Computed values

Calculations on orthorhombic ordered In$_{0.75}$Al$_{0.25}$As [Amm2] (in the In$_3$AlP$_4$ lattice) with r²SCAN yield a calculated E$_g$ of 1.2 eV.
Calculations on tetragonal aluminium arsenide [P4$_2$/mnm] with optPBE-vdW yield a volume per atom of 25 Å³ per atom. As measured, AlAs (F-43m) has a volume of 22.67 Å³/atom (diffraction).